{"formula": "Rb2IrF6", "sg": "P-3m1", "case": "neutral F vacancy (V_F), 27-atom host supercell, chemical potentials taken from the elemental phases", "xc": "PBE", "E_f [eV]": 3.83}
{"formula": "H2YGaO4", "sg": "Pm", "xc": "LDA", "remark": "doubtful", "direction-averaged hole mass mh (harmonic mean) [mₑ]": 1.626}
{"formula": "(010) GaAlS3 surface", "sg": "Cm", "case": "7.2 Å thin film", "xc": "HSE06@PBE", "calculated bandgap energy [eV]": 2.46}
{"formula": "silicon carbide", "sg": "I-4m2", "case": "B replacing C (B_C), biaxial ε∥ = +0.5% on (001), 25% B", "xc": "PBE", "calculated maximum gap around the Fermi energy [eV]": 0.877, "calculated energy gap between occupied and unoccupied states [eV]": 0.000, "measured": "undoped SiC (phase not stated): band gap = 3.1 eV (polytype with 50% hexagonality)"}
{"formula": "GeCu2O4", "sg": "I-42m", "xc": "PBE", "density of states within about 0.2 eV of the Fermi energy [states/eV per atom]": 0.480, "VRH shear modulus G [GPa]": 34.01, "Hill-averaged Young's modulus [GPa]": 90.43, "stiffness matrix element C11 [GPa]": 224.0, "stiffness matrix element C12 [GPa]": 118.8, "stiffness matrix element C13 [GPa]": 62.50}
{"formula": "CsO3Cl", "sg": "R3m", "xc": "PBE", "mean atomic volume [A^3/atom]": 21.6, "measured": "volume = 19.67 Å³/atom (298 K, diffraction)"}
{"formula": "(11-20) ferroelectric lithium niobate surface", "case": "5.2 Å thin film", "xc": "PBE", "surface energy σ [J/m^2]": 0.82}
{"formula": "(11-20) CdZnSe2 surface", "sg": "P3m1", "case": "4.2 Å thin film", "xc": "PBE", "calculated minimum direct band gap [eV]": 2.348, "measured": "bulk CdZnSe2 (alloy, F-43m): band gap = 2.1 eV (experimental value quoted from Adachi's 2009 compilation)"}
{"formula": "Ti3WCN", "sg": "C2", "xc": "PET-MAD-S 1.6 (machine-learned potential)", "mean atomic volume [A^3/atom]": 12.6}
{"formula": "NbW2MoS8", "sg": "Pmm2", "case": "neutral S vacancy (V_S) (site 4 of 4), 24-atom host supercell, chemical potentials taken from the elemental phases", "xc": "PBE", "remark": "doubtful: it includes the strain energy of another functional's geometry", "E_f [eV]": 3.15}
{"formula": "(010) LiC surface", "sg": "Immm", "case": "21.7 Å thin film", "xc": "PBEsol", "average distance from each atom to its closest neighbor [Å]": 1.721, "separation of the film's two opposite outermost atomic planes [Å]": 20.37, "smallest interatomic separation [Å]": 1.257}
{"formula": "zabuyelite (Li2CO3)", "sg": "C2/c", "case": "neutral Li vacancy, 36-atom cell", "xc": "RPBE", "calculated maximum gap around the Fermi energy [eV]": 5.211, "calculated energy gap between occupied and unoccupied states [eV]": 0.000, "measured": "undoped Li2CO3 (C2/c): optical gap = 7.5 eV (roughly, between 7.1 and 7.6 eV by the onset's assumed shape, at 295 K, by reflection electron energy loss spectroscopy)"}
{"formula": "Ru", "sg": "Fm-3m", "case": "(111) surface, 10.9 Å film", "xc": "revPBE", "calculated bandgap energy [eV]": 0.00, "measured": "bulk Ru (hexagonal, P63/mmc): band gap = 0 eV (a metal, no gap)"}
{"formula": "Fe2CoPt2Mn2Ni", "sg": "C2/m", "xc": "PBE", "density ρ [g/cc]": 11.45, "average distance from each atom to its closest neighbor [Å]": 2.617, "a-axis lattice constant [Å]": 9.114, "lattice parameter b [Å]": 5.367, "lattice constant c [Å]": 5.234, "β angle of the conventional unit cell [degrees]": 124.3}
{"formula": "AlInP2", "sg": "P-4m2", "xc": "HSE06@PBE", "calculated bandgap energy [eV]": 2.26, "measured": "Al0.5In0.5P (alloy, F-43m): smallest direct gap = 2.61 eV (film, 6e+17 carriers per cm³, p-type cladding layer in laser structure, photoreflectance)"}
{"formula": "(010) Nb2WMo2 surface", "sg": "Fmm2", "case": "6.8 Å thin film", "xc": "PBEsol", "work function φ [eV]": 4.37}
{"formula": "W2Ta3", "sg": "Fmmm", "case": "neutral Ta-on-W antisite (Ta_W), 35-atom simulation cell", "xc": "PBEsol", "density of states within about 0.4 eV of the Fermi energy [states/eV per atom]": 0.882}
{"formula": "Hg2Zn3S4Se", "sg": "Imm2", "xc": "PET-MAD-S 1.6 (machine-learned potential)", "B0 [GPa]": 64}
{"formula": "zinc-blende SnC", "sg": "F-43m", "case": "(110) surface, 5.4 Å film, hydrogen-capped", "xc": "SevenNet-l3i5+D3(BJ) (machine-learned potential)", "E_surf with the bulk solid and H2 molecules as reference states [J/m^2]": 0.062}
{"formula": "rutile ZnF2", "sg": "P42/mnm", "xc": "PBEsol", "a-axis lattice constant [Å]": 4.721, "lattice constant c [Å]": 3.139, "density ρ [g/cc]": 4.909, "average distance from each atom to its closest neighbor [Å]": 2.028, "mean interatomic distance between zinc and its 6 nearest neighbouring atoms [Å]": 2.039, "measured": "a = 4.704, c = 3.134 Å (293 K, diffraction), density = 4.9 g/cm³ (tetragonal)"}
{"formula": "(001) delta-hafnium nitride surface", "case": "11.3 Å thin film", "xc": "PBE", "remark": "doubtful: it includes the strain energy of another functional's geometry", "surface energy σ [J/m^2]": 1.38}
{"formula": "NbAsP", "sg": "Cm", "xc": "PET-MAD-S 1.6 (machine-learned potential)", "mean atomic volume [A^3/atom]": 17.2}
{"formula": "(11-20) hexagonal close-packed rhenium surface", "case": "6.9 Å thin film", "xc": "EAM (force field)", "surface energy σ [J/m^2]": 2.93}
{"formula": "(0001) hcp manganese surface", "sg": "P6_3/mmc", "case": "8.0 Å thin film", "xc": "LDA", "remark": "doubtful", "work function φ [eV]": 5.06, "measured": "Mn (I-43m): work function = 3.89 eV"}